Computed values

MgIn2O4 (P21/m, No. 11); r²SCAN; formation energy from the elements: -2.01 eV per atom
TaW (P4/nmm, No. 129); r²SCAN; atomic volume: 16.9 Å³ per atom
BaSr3Ni4Si4 (I4mm, No. 107), (100) biaxial strain, ε = +1.5%; r²SCAN; cell parameter along the c axis: 18.41 Å; mass per unit volume: 4.131 g cm⁻³; nearest-neighbor distance averaged over all atoms: 2.600 Å; distance from nickel to the closest atom in its first coordination shell: 2.274 Å; maximum first-shell bond length around nickel: 2.288 Å; out-of-plane strain normal to (100): -0.721 %
TiNbPd2 (P4/mmm, No. 123); r2SCAN+SOC; atomic volume: 15.7 Å³ per atom
Ga2B2As3Sb (R3m, No. 160), constrained to the Ga2B2P3Sb lattice; HSE06; calculated energy gap: 0.89 eV
famatinite-type Cu3SbSe4; r2SCAN+SOC; atomic volume: 22.6 Å³ per atom [measured: volume 22.59 Å³/atom (diffraction)]
Ir2PtNi (I-4m2, No. 119), (001)-plane biaxial strain: +1.5%, cell clamped out of plane; HSE06; density of states within about 0.2 eV of the Fermi energy: 0.874 states/eV per atom; Fermi-surface average of vF: 4.379 10⁵ m/s; strain energy Es: 13.46 meV atom⁻¹; avg. in-plane stress (+ = tension): 10.16 GPa
Y2TeSeH2 (P-6m2, No. 187); LDA; atomic volume: 16.8 Å³ per atom